DFT results

RbAgCdSe2 (space group No. 119) by mBJ => calculated band-gap energy 1.7 eV
Pt2Pd2Fe3Co3 (space group No. 25), (1,1) superlattice by OFR2 => calculated band-gap energy 0.0 eV
Ta2WTi (space group No. 123) by HSE06 => calculated band-gap energy 0.0 eV
AgAuGa2S4 (space group No. 82), (1,1) superlattice by HSE06 => calculated band-gap energy 1.5 eV
Ga2Al2PAs3 (space group No. 25) by r2SCANh => calculated band-gap energy 2.1 eV
Ti2AgAu (space group No. 10), (4,4) superlattice by HSE06 => calculated band-gap energy 0.0 eV
Lu2NiIrAl4 (space group No. 38), (1,1) superlattice by r2SCAN => calculated band-gap energy 0.0 eV
3R-WSe2 (space group R3m) by HSE06 => calculated band-gap energy 1.5 eV; vs experimental value: WSe2 (2H, P63/mmc): band gap = 1.2 eV
tetragonal yttrium niobate (space group No. 88) by LDA => calculated band-gap energy 3.7 eV; vs experimental value: YNbO4 (C2/c): optical gap = 4.4 eV (at an unstated temperature, from Tauc plots of transmittance, on a single crystal)
Cu5Pt5InPb (space group No. 47), (1,1) superlattice by r2SCAN => calculated band-gap energy 0.0 eV
Y4CdAuZn2 (space group No. 10), (2,2) superlattice by LDA => calculated band-gap energy 0.0 eV
MgAlY6C2 (space group No. 123), (2,2) superlattice by r2SCAN+D3(BJ)-ATM => calculated band-gap energy 0.0 eV
PbCu2O3 (space group No. 59) by TM => calculated band-gap energy 0.0 eV
Sr2Y2O4IBr (space group P4mm), 1 + 1 superlattice by vdW-DF2 => calculated band-gap energy 2.6 eV
Pb2Bi2S5, 2D slab, two stacked monolayers, same orientation, sulfur above deeper-lying sulfur by HSE06 => calculated band-gap energy 1.3 eV
β-cristobalite silicon dioxide (space group No. 122) by optB88-vdW => calculated band-gap energy 6.1 eV; vs experimental value: SiO2 (phase not stated): band gap = 8.95 eV
ZrTiCl4Br4 (space group No. 2), (2,2) superlattice by rev-vdW-DF2 => calculated band-gap energy 1.9 eV
CdHgSe2 (space group No. 123), (1,1) superlattice by HSE12s => calculated band-gap energy 0.0 eV
CuPN2 (space group No. 122) by DD-RSH-CAM => calculated band-gap energy 4.3 eV
Mo2SiGe3 (space group No. 38) by SCAN => calculated band-gap energy 0.0 eV
AgAuAl2S4 (space group P3m1), 3 + 3 superlattice by HSE06 => calculated band-gap energy 2.1 eV
LiPdCu6 (space group P4/nmm), 2 + 2 superlattice by HSE03+SOC => calculated band-gap energy 0.0 eV
hexagonal lanthana by DD-r2SCANH+SOC => calculated band-gap energy 6.0 eV; vs experimental value: band gap = 6.0 eV
LuScMn2Ru2Ge4 (space group C222) by HSE06 => calculated band-gap energy 0.0 eV